## Sc4Co3Zn (space group #123)
PBEsol results
average DOS within approximately ±0.4 eV of the Fermi level: 0.587 states/eV per atom
spin polarization near E_F: 6.56 %
largest atomic spin magnetic moment: 0.401 μB

## SrAg2Zn (11-20) (space group #160), 9.1 Å slab
r2SCAN results
surface energy γ: 0.77 J/m2

## La4AuBr5 (010) (space group #12), 4.1 Å slab
HSEsol results
remark: doubtful: the gap is so narrow that the bands may be crossed or inverted
calculated VBM–CBM gap: 0.06 eV

## Ru2Co2NiAl5 (space group #38)
MACE-MPA-0 (machine-learned potential) results
bulk modulus B: 189 GPa

## IrSn (space group P-3m1), Co substituting for Ir, 1 in 18
GAM results
remark: doubtful: it includes the strain energy of another functional's geometry
substitutional energy: 0.81 eV

## benitoite-type BaSi4O9, Sb_Si (6-fold site), substitution level 1/8
PBEsol results
calculated widest DOS gap near the Fermi level E_F: 2.307 eV
calculated E_LUMO − E_HOMO: 0.099 eV

## BeCN2, thin film exposing the (100) face, slab thickness of about 9 Å, surface indexed in the ordered cell
PBEsol results
lattice parameter a: 2.961 Å
length of lattice vector b: 8.582 Å
mean nearest-neighbour distance: 1.334 Å
thickness excluding van der Waals radii: 7.849 Å

## BaFeTeO6 (space group #149)
HLE16 results
largest atomic spin magnetic moment: 3.633 μB

## Ag2Te3 (010) (space group #71), 13.0 Å slab
MS-PBEl results
remark: doubtful
average DOS within approximately ±0.2 eV of the Fermi level: 0.290 states/eV per atom

## VIr (space group #12)
SevenNet-0 (machine-learned potential) results
average volume per atom: 14.0 Å3/atom
measured: VIr (P4/mmm): volume 14.00 Å³/atom (diffraction)

## CaAuAs (space group P31m), S substituting for As (next to 3 Au and 6 Ca), 1 in 9
LDA results
remark: doubtful: it includes the strain energy of another functional's geometry
substitutional energy: 0.19 eV

## Ga4TeS3 (space group P3m1)
DSH results
calculated widest DOS gap near the Fermi level E_F: 1.413 eV
calculated E_LUMO − E_HOMO: 1.413 eV

## ordered Cu2ZnGeS2Te0.5Se1.5 (space group #1)
PET-OMAD-S (machine-learned potential) results
average volume per atom: 20.2 Å3/atom

## TiTaMn, thin film exposing the (110) face, thickness ≈ 11 Å, Hf substituted for the outermost Mn
HSE06 results
calculated VBM–CBM gap: 0.00 eV

## HfTaN (space group #129), Nb_Ta, substitution level 1/8
PBEsol results
substitutional energy: -0.01 eV

## NiAuSn6 (space group #148)
PET-OMat-S (machine-learned potential) results
bulk modulus B: 58 GPa

## Mg2InPN4 (space group #31)
PET-OMat-S (machine-learned potential) results
isotropic shear modulus μ (Hill approximation): 79.80 GPa
Hill Young's modulus E_H: 200.9 GPa
ν_VRH: 0.259
longitudinal wave speed c_L in a polycrystal: 7.591 km s⁻¹
speed of sound (shear waves, polycrystal): 4.332 km s⁻¹
Debye temperature from elastic constants: 622.2 K

## K2CdGeSe4 (space group I-42m), (001) surface, 10.2 Å film
PBEsol results
ionization potential: 5.28 eV

## alpha-SnO (space group P4/nmm), sheet, 1 layer
rev-vdW-DF2 results
cleaving energy: 0.41 J/m2

## Cr5MnSi2 (space group #115), Si_Cr[0] (site 2 of 2), 32-atom supercell, elemental reference states
HSE06 results
remark: doubtful: it includes the strain energy of another functional's geometry
E_form: -0.23 eV

## ScRu2Ge2 (space group #139)
r²SCAN+rVV10 results
E_f: -0.55 eV/atom

## Sn3PtS6Se2 (space group #156), Sb_Se (next to 3 Pt), substitution level 1/6
TASK results
remark: doubtful
M_tot per cell: 0.125 μB
largest atomic spin magnetic moment: 0.018 μB

## Pd6CuBi (space group #123), Pb_Bi, substitution level 1/4
r2SCAN results
lattice parameter a: 4.037 Å
c: 7.680 Å
average distance from the dopant site to its 12 nearest neighbors: 2.861 Å
relative variation of the volume per atom: -0.272 %

## UCuPO (space group #129)
HSE06 results
largest atomic spin magnetic moment: 1.694 μB
measured: ordered moment 2.42 μB (for U, 2 K, neutron powder diffraction)